Simulation summary

* Se [R-3m], 1.5 GPa: rev-vdW-DF2 average volume per atom 24 Å³/atom [experimental value: Se (P21/c) at ambient pressure: volume 28.47 Å³/atom (173 K, diffraction)]
* Mo [P63/mmc]: EAM (force field) (remark: doubtful: it relaxed to a cell whose proportions differ from the given one's by over 8%) average volume per atom 17 Å³/atom [experimental value: Mo (Im-3m): volume 15.58 Å³/atom (diffraction)]
* MnCo<sub>2</sub>In [Fm-3m]: DFT (r2SCAN) average volume per atom 14 Å³/atom
* InN [P4<sub>2</sub>/mnm]: DFT (r2SCAN) average volume per atom 16 Å³/atom [experimental value: InN (P63mc): volume 15.39 Å³/atom (diffraction)]
* PtCo<sub>4</sub>Ni<sub>3</sub> [P3m1]: DFT (PBEsol) average volume per atom 11 Å³/atom
* Ru<sub>2</sub>NiCu<sub>2</sub>Al<sub>5</sub> [Cm]: DFT (PBEsol) average volume per atom 14 Å³/atom
* RuO<sub>4</sub> [C2/c], +2% biaxial strain parallel to (001): r2SCAN+D3(BJ) average volume per atom 15 Å³/atom
* CuAu-type NbIr, +1% strain applied along the [001] axis: DFT (r2SCAN) average volume per atom 16 Å³/atom [experimental value: unstrained NbIr (P4/mmm): volume 15.66 Å³/atom (diffraction)]
* In<sub>2</sub>O<sub>3</sub> [Cmc2<sub>1</sub>], -3% biaxial strain parallel to (001): DFT (PBEsol) average volume per atom 19 Å³/atom [experimental value: unstrained In2O3 (R-3c): volume 12.61 Å³/atom (diffraction)]
* RbLiRhF<sub>6</sub> [P312]: DFT-LDA average volume per atom 15 Å³/atom
* PtZn8 [I4/mmm], +2% biaxial strain in the (001) plane: MACE-MPA-0 (machine-learned potential) average volume per atom 15 Å³/atom
* V3GeC [Cmcm]: DFT (r2SCAN) average volume per atom 12 Å³/atom
* Ba<sub>3</sub>Sc<sub>4</sub>O<sub>9</sub> [R-3], -2% biaxial strain parallel to (0001): PET-MAD-S 1.6+D3(BJ) (machine-learned potential) average volume per atom 14 Å³/atom
* Ba2SrCdTe4 [P2/m, #10]: DFT (PBEsol) average volume per atom 37 Å³/atom
* PbHgSeTe [P2/m]: PET-OMat-S (machine-learned potential) average volume per atom 30 Å³/atom
* La<sub>4</sub>PtSe<sub>3</sub> [Cmmm], -0.5% strain applied along the [010] axis: PET-OMAD-S (machine-learned potential) average volume per atom 27 Å³/atom
* Y3GeN [Pm-3m]: DFT (PBEsol) average volume per atom 20 Å³/atom
* CaCd<sub>2</sub>P<sub>2</sub> [P-3m1], -1% biaxial strain parallel to (0001): DFT (PBEsol) average volume per atom 21 Å³/atom [experimental value: unstrained CaCd2P2 (P-3m1): volume 22.28 Å³/atom (diffraction)]
* C<sub>18</sub>H<sub>12</sub>N<sub>2</sub>S<sub>2</sub> [P-1]: rVV10 average volume per atom 10 Å³/atom
* TaWZr<sub>2</sub>S<sub>8</sub> [P3m1]: HSE06+D3(BJ) average volume per atom 19 Å³/atom
* Nb<sub>8</sub>Sn<sub>3</sub>AuC<sub>4</sub> [Imm2], 3 GPa: PET-OMAD-S (machine-learned potential) average volume per atom 15 Å³/atom
* PtCoCu<sub>6</sub> [P4/mmm]: DFT (PBEsol) average volume per atom 12 Å³/atom
* AgCo3Al4 [P4/mmm]: PET-OMat-S (machine-learned potential) average volume per atom 13 Å³/atom
* BaBiF<sub>6</sub> [C2/m]: DFT-LDA average volume per atom 15 Å³/atom
* RaPdCl<sub>6</sub> [R-3m]: DFT (r2SCAN) average volume per atom 26 Å³/atom
* VCoGe [Pnma], -1% biaxial strain in the (100) plane: PET-OMAD-S (machine-learned potential) average volume per atom 12 Å³/atom
* Be<sub>2</sub>Zn<sub>3</sub>SSe<sub>4</sub> [R3m]: hybrid DFT (HSE06) average volume per atom 20 Å³/atom
* AgScS<sub>2</sub> [P3m1]: DFT (r2SCAN) average volume per atom 21 Å³/atom
* Sc4Pt2CoNi [R-3m], at 8 GPa: DFT (r2SCAN) average volume per atom 16 Å³/atom
* SrCu2SbF8 [P-1]: DFT (PBEsol) average volume per atom 14 Å³/atom
* MgIn2SiN4 [I-42m]: PET-OMat-S (machine-learned potential) average volume per atom 13 Å³/atom
* Ca<sub>2</sub>CN<sub>2</sub>H<sub>2</sub> [P-3m1]: rev-vdW-DF2 average volume per atom 14 Å³/atom